lithium gallate (LiGaO2) in Pna21
functional: r²SCAN
bulk modulus: 95 GPa

dicalcium cuprate (Ca2CuO3) in Immm
functional: PBE0
bulk modulus: 123 GPa

orthorhombic osmium diboride in Pmmn
functional: PET-OMat, Reuss's bound at 300 K, on a structure that the potential relaxed and DFT didn't
bulk modulus: 276 GPa
expt.: bulk modulus = 365 GPa (X-ray diffraction under pressure)

YbAgGe in P-62m
functional: HSE
bulk modulus: 61 GPa